[HSEsol] Cl2 I1 Li3 [I4/mmm], (110) surface plane, film thickness 13.7 Å: E_vac − E_CBM = 1.26 eV
[DFT (PBEsol)] Au [Fm-3m]: volume = 17.0 Å³/atom [expt.: volume 16.88 Å³/atom (293 K, diffraction)]
[HSE06 hybrid DFT] Hf1 S4 Zr1, atomically thin sheet: theoretical widest DOS gap near the Fermi level E_F = 1.888 eV, theoretical ε(lowest unoccupied) − ε(highest occupied) = 1.888 eV
[SevenNet-l3i5 (machine-learned potential)] As1 Co1 Ni1 Sb1 [P3m1]: incompressibility = 127 GPa
[HSE06@PBE] beta-Ge3N4, (0001) surface plane, film thickness 4.7 Å: E_vac − E_CBM = 5.68 eV
[PET-OMat-S (machine-learned potential)] Co1 Ni1 Pd1 Pt1 [P4mm], (110) surface plane, film thickness 3.8 Å: γ_surf = 1.92 J/m^2
[DFT (PBE)] In2Ga3N2As3 [Imm2], (100) surface, 7.8 Å film (remark: doubtful: the gap is so narrow that the bands may be crossed or inverted): theoretical bandgap = 0.10 eV
[DFT (PBEsol)] RuSe2 [Pa-3], (001) surface, 11.9 Å film: E_vac − E_CBM = 4.56 eV
[DFT (PBE)] Ir3 Pt1 [Pmmn], (001) surface plane, film thickness 10.9 Å: electronic DOS in a window of about ±0.2 eV centered on the Fermi energy = 1.207 states/eV per atom
[r2SCAN meta-GGA] yuanjiangite (AuSn): electronic DOS in a window of about ±0.2 eV centered on the Fermi energy = 0.307 states/eV per atom, mean magnitude of the group velocity on the Fermi surface = 11.86 10⁵ m/s
[HSE06@PBE] O6 Ta2 Zn1 [C2], (001) surface plane, film thickness 11.7 Å: E_vac − E_CBM = 1.74 eV
[PBE+D3(BJ)] Mg1 P2 S6 Ti1 [C2] (remark: not the ground state): lattice parameter a = 5.998 Å, cell parameter along the b axis = 10.39 Å, c lattice constant = 6.578 Å, D_calc = 2.775 g/cc, mean distance to the closest neighbouring atom = 2.158 Å, lattice angle β of the conventional cell = 107.6 deg
[DFT (PBEsol)] Al3Ni [Pm-3m], (111) surface, 8.9 Å film (remark: doubtful: it includes the strain energy of another functional's geometry): γ_surf = 0.85 J/m^2
[DFT (PBEsol)] Ge1 Mg1 Mn1 [P4/nmm]: magnetization M = 0.63 μB per atom
[r²SCANh+D4] O1 Zn1, (10-10) surface plane, film thickness 11.4 Å: E_vac − E_CBM = 4.44 eV [expt.: electron affinity 4.6 eV (single crystal, (10-10) face, sputtered and annealed, extrapolated to time zero after annealing, ARUPS)]
[PBE+D3(BJ)] Hf1 S4 V1 [P2/m]: electronic DOS in a window of about ±0.2 eV centered on the Fermi energy = 0.455 states/eV per atom, spin polarization around the Fermi energy = 85.33 %, largest local spin magnetic moment μ_spin = 1.034 Bohr magnetons
[RPBE] MgZn3S4 [Pmm2], P substituting for S (next to 2 Mg and 2 Zn), under +3% of biaxial strain in the (001) plane, 12.5% P: largest local spin magnetic moment μ_spin = 0.529 Bohr magnetons
[DFT (PBE)] In [Im-3m], (001) surface, 11.5 Å film: theoretical bandgap = 0.00 eV [expt.: bulk In (phase not stated): band gap 0 eV (a metal, no gap)]
[DFT (PBE)] Ni [Fm-3m], (001) surface, 10.6 Å film (remark: doubtful): magnetization M = 0.66 μB per atom
[RPBE+D3] S1 Se1 Sn2 Te2, atomically thin sheet: electronic DOS in a window of about ±0.4 eV centered on the Fermi energy = 0.252 states/eV per atom
[DFT (PBEsol)] Mg1 O2 Zn1 [P3m1], neutral Zn on the Mg site (Zn_Mg), 36-atom simulation cell, -1.5% equibiaxial strain parallel to (0001): average outward displacement of the defect's nearest neighbors = 0.011 Å, largest atomic shift in the host crystal = 0.019 Å
[DFT (PBEsol)] La4 O12 S1 Se1 [C2]: D_calc = 5.735 g/cc, mean distance to the closest neighbouring atom = 1.926 Å, lattice parameter a = 14.40 Å, cell parameter along the b axis = 4.305 Å, c lattice constant = 8.391 Å, lattice angle β of the conventional cell = 107.0 deg
[DFT-LDA] Ag2 Al1 Cu2 [I4mm]: electronic DOS in a window of about ±0.4 eV centered on the Fermi energy = 0.264 states/eV per atom
[MACE-MPA-0 (machine-learned potential)] Mo3 Nb1 W2 [Amm2], (010) surface plane, film thickness 4.5 Å: γ_surf = 2.73 J/m^2
[DFT (PBE)] CoCrSi2 [P21]: volume = 11.6 Å³/atom
[MACE-MPA-0 (machine-learned potential)] Ga1 In1 N2 [I-42d]: heat of formation = -0.22 eV per atom
[PBE+D4] Al2 As2 In1 P1 [Imm2], (100) surface plane, film thickness 8.2 Å: ionization energy = 5.39 eV
[r2SCAN meta-GGA] Ga2AlSbAs2 [I-4m2], (100) surface, 8.2 Å film: E_vac − E_CBM = 3.97 eV
[DFT (PBEsol)] KO4Br [I41/a], Ba substituting for K, 1 in 4: c lattice constant = 13.05 Å, ⟨d⟩ from the doped site to its 8 NNs = 2.776 Å, change in cell volume per atom = 0.028 %
[DFT (PBEsol)] GeSi5N8 [R-3m], O substituting for N (next to 4 Si), 1 in 16: substitutional energy = -0.35 eV
[DFT-LDA] Pt1 S8 Sn1 Zr2 [C2/m], atomically thin sheet, layer count 2: E_vac − E_CBM = 5.54 eV
[DFT (PBE)] BiSc2SbSe2Te4 [Pm]: ΔH_mix relative to BiSb3Se2Te4 (P1) and BiSc3Se2Te4 (P1) = 18.16 meV/atom